First-principles data

We ran PBEsol+SOC on MoIr₇ (P6̄m2) (on the lattice of MoCo7) (remark: doubtful) and found that its density of states within about 0.2 eV of the Fermi level is 0.645 states/eV per atom.

When MoCo₅ (Cmmm) is calculated with SevenNet-l3i5 (machine-learned potential), the bulk modulus is 223 GPa.

When Co₂PtTiGe (Amm2) (at 6 GPa) is calculated with PBEsol+DMFT, the largest lasting moment of a d shell in the paramagnet is 0.581 μB, the largest instantaneous moment of a d shell is 1.598 μB and the mass enhancement of the quasiparticles is 1.949.

When CrS (chromium(II) sulfide) (P6₃/mmc) is calculated with DFT (PBEsol) (remark: not the ground state), the density is 5.213 g/cm³, the mean distance to the nearest neighbour is 2.374 Å, the lattice constant a is 3.355 Å, the lattice constant c is 5.494 Å and the mean distance from the S site to its 6 nearest neighbours is 2.374 Å. Experiment gives it a density of 4.85 g/cm³ (hexagonal) and a = 3.448, c = 5.754 Å (diffraction).

We ran DFT (PBEsol) on FeCo₅Li₂ (I4/mmm) (-2.4% uniaxial strain along [100], other dimensions held) (remark: doubtful) and found that its energy relative to the unstrained cell is 5.417 meV/atom.

When Sn₄GeTe₅ (I4/mmm) (+1.5% uniaxial strain along [001]) is calculated with DFT (r2SCAN), the mean transverse strain is -0.029 %.

We ran DFT (PBEsol) on Fe₄Ga₅Si₃ (C2) and found that its magnetic moment is 0.1 μB per atom.

When Cd₃Mg₂SSe₄ (R3m) is calculated with DFT (r2SCAN), the volume is 27 Å³ per atom.

We ran DFT (r2SCAN) on CdIn₂O₄ (cadmium indate) (P4̄2m) and found that its shear modulus (Hill average) is 18.61 GPa, its Young's modulus (Hill average) is 51.42 GPa, its elastic constant C11 is 84.45 GPa, its elastic constant C12 is 76.57 GPa and its elastic constant C13 is 61.78 GPa.

We ran DFT (PBEsol) on CoIrF₆ (P3) (remark: doubtful) and found that its density of states within about 0.4 eV of the Fermi level is 0.615 states/eV per atom and its energy relative to the R-3 order is 23.54 meV/atom.

When YAu (Cmcm) is calculated with HSE12s, the theoretical band gap is 0.0 eV.

We ran DFT (PBEsol) on LaNiCuSi₂ (P4/nmm) (+0.5% biaxial strain in the (001) plane) and found that its volume is 16 Å³ per atom.

When Cr₃NbZr₂N₆ (P3m1) (on the lattice of Cr3NbTi2N6) is calculated with DFT (PBEsol), the density of states within about 0.4 eV of the Fermi level is 0.468 states/eV per atom, the spin polarisation near the Fermi level is 22.89 % and the largest spin moment on one atom is 2.027 μB.

We ran DFT (r2SCAN) on Ca₂LaYGa₄Si₄ (C2/m) (on the lattice of Ca2LaYAl4Si4) and found that its density of states within about 0.4 eV of the Fermi level is 0.367 states/eV per atom.

We ran DFT (LDA) on InAt (Fm3̄m) and found that its volume is 40 Å³ per atom.

When Lu₉Al₃O₂ (P3̄m1) (on the lattice of Sc9Al3O2) is calculated with DFT (r2SCAN), the theoretical band gap is 0.0 eV.

When Zr2Ni12Si7 (P-3) (-1.2% biaxial strain in the (11-20) plane) is calculated with hybrid DFT (HSE06), the volume is 12 Å³ per atom.

We ran DFT (r2SCAN) on La3NbO7 (Pnma) (remark: without LO-TO splitting) and found that its highest zone-center phonon is 821 cm⁻¹.

We ran MEAM (force field) on CrFe₂Ni₅ (I4/mmm) (-2% biaxial strain in the (001) plane) and found that its volume is 11 Å³ per atom.

When FeNiCu₂ (I4̄m2) (on the lattice of FePtCu2) is calculated with DFT (PBEsol), the mean distance to the nearest neighbour is 2.596 Å and the mean distance from the Ni site to its 12 nearest neighbours is 2.601 Å.

We ran CHGNet 0.3.0 (machine-learned potential) on A15 V₃Sn (Pm3̄n) (-1.5% biaxial strain in the (111) plane) and found that its energy relative to the unstrained cell is 2.422 meV/atom and its mean in-plane stress, positive in tension is -1.766 GPa.

When ZrNb₂ReS₈ (P3m1) (+6.75% shear strain between [1-100] and [11-20]) is calculated with DFT (LDA), the theoretical band gap is 0.0 eV.

We ran WC on HfTiO₄ (hafnium titanate) (P4̄2₁m) (+1.6% biaxial strain in the (001) plane) and found that its theoretical band gap is 2.4 eV. When HfTiO4 (orthorhombic, Pbcn) is measured, the optical gap is 3.42 eV (film, annealed, indirect allowed transition, XPS Hf:Ti 0.38:0.62, optical absorption).

When La₄Zn₂In (R3̄m) is calculated with r²SCAN+SOC, the formation energy is -0.3 eV per atom.